PBEsol gives orthorhombic Co$_2$ZrSi$_6$ (Immm) a formation energy from the elements of -0.52 eV per atom. PBEsol predicts that antiperovskite La$_3$InN (Pm$\bar{3}$m) (biaxial ε$_∥$ = -2%, (001) plane) (remark: without LO-TO splitting) has a highest-frequency Γ mode without LO–TO splitting of 349 cm^-1. PBE predicts that Cs3BrI2 (P4/mmm) has a mean atomic volume of 48.1 Å³/atom. r2SCAN predicts that tetragonal LaSc$_2$S$_4$I (P4/mmm) has an elastic stiffness constant C$_{13}$ of 31.91 GPa, an elastic stiffness constant C$_{33}$ of 75.06 GPa, an elastic stiffness constant C$_{44}$ of 6.95 GPa, a ν$_H$ of 0.365, a polycrystalline longitudinal sound velocity of 4.800 km/s and a v$_t$ (polycrystal) of 2.212 km/s. HSE06@PBE predicts that cubic perovskite CaSnO$_3$ (Pm$\bar{3}$m) has a calculated lowest direct band-gap energy E$_{dir}$ of 4.018 eV. WC gives MgTa2O6 (P42/mnm) a hole conductivity effective mass (directional harmonic mean) of 1.966 mₑ. r2SCAN gives monoclinic Pb$_5$S$_4$Se (C2/m) a calculated lowest direct band-gap energy E$_{dir}$ of 0.698 eV. PET-OMat-S (machine-learned potential) gives rhombohedral CuInNCl (R3m) (remark: doubtful: it includes the strain energy of another functional's geometry) a formation energy from the elements of 0.03 eV per atom. PBE predicts that monoclinic Pb$_4$GeSe$_3$Te$_2$ (Cm) has a formation energy from the elements of -0.41 eV per atom. optB88-vdW gives rhombohedral Sr$_2$NF (R$\bar{3}$m) an incompressibility of 63 GPa. PBEsol predicts that tetragonal SnSi$_2$C$_3$ (I$\bar{4}$m2) (biaxial ε$_∥$ = +1.2%, (001) plane) has a hole conductivity effective mass (directional harmonic mean) of 0.432 mₑ, a strain energy per atom of 3.509 meV atom⁻¹ and a mean biaxial stress (tension positive) of 3.945 GPa. PBE predicts that γ-Nb$_4$N$_3$ (I4/mmm) (biaxial ε$_∥$ = -0.8%, (001) plane) has an average DOS within approximately ±0.2 eV of the Fermi level of 0.377 states/eV per atom. HSE06 predicts that a 2D sheet of BiSbSe$_2$Te (ε$_{xx}$ = +4%, other strain components zero, x ∥ shortest lattice vector) (remark: doubtful) has an IP of 6.05 eV. Experiment gives unstrained FeB (beta-FeB type, Pnma) a saturation moment per atom of 0.55 μB (4 K, magnetometry). PBE gives β-FeB (Pnma) (biaxial ε$_∥$ = -0.75%, (001) plane) a net magnetic moment μ of 0.59 μ_B/atom. PBE gives hexagonal MoReS$_4$ (P$\bar{6}$m2) (remark: doubtful: it includes the strain energy of another functional's geometry) a formation energy from the elements of -0.59 eV per atom. PET-OMat-S (machine-learned potential) predicts that tetragonal BaSrMo$_2$O$_6$ (P4/mmm) has a lowest zone-centre optic mode frequency (negative when imaginary) of -93.20 cm^-1. LDA predicts that hexagonal TiCo$_6$Ge$_3$Si$_3$ (P$\bar{6}$m2) (remark: doubtful: it includes the strain energy of another functional's geometry) has a formation energy from the elements of -0.56 eV per atom. MACE-MPA-0 (machine-learned potential) predicts that rhombohedral Mg$_3$Zn$_4$O$_7$ (R3m) (ordered, space group R3m, 14% unlike pairs) has a mean atomic volume of 12.3 Å³/atom. PBEsol gives rhombohedral Co$_2$Pd$_2$Ni (R3m) a net magnetic moment μ of 0.91 μ_B/atom. PBE+D3 gives monoclinic In$_3$GaTe$_4$ (Cm) a calculated electronic band gap of 0.15 eV. In the lab, unstrained KCrS2 (R-3m) shows a volume of 19.99 Å³/atom (diffraction). PBEsol predicts that rhombohedral KCrS$_2$ (R$\bar{3}$m) (biaxial ε$_∥$ = -2.4%, (0001) plane) has a mean atomic volume of 19.0 Å³/atom. PBEsol predicts that monoclinic NbSn$_2$Te$_6$ (C2/m) (remark: doubtful: the average over energy may be far from the value at the Fermi level itself, and can even change the other way) has an average DOS within approximately ±0.2 eV of the Fermi level of 0.462 states/eV per atom. Stillinger-Weber (force field) predicts that a sheet of MoW3Se8 (+1% biaxial strain in its plane) has a strain energy per atom of 2.879 meV atom⁻¹ and an average in-plane stress σ$_{2D}$ (+ tensile, − compressive) of 1.443 N/m. HSE06@PBE gives In2Al3As5 (C2) (-1% biaxial strain in the (001) plane) a calculated electronic band gap of 1.53 eV.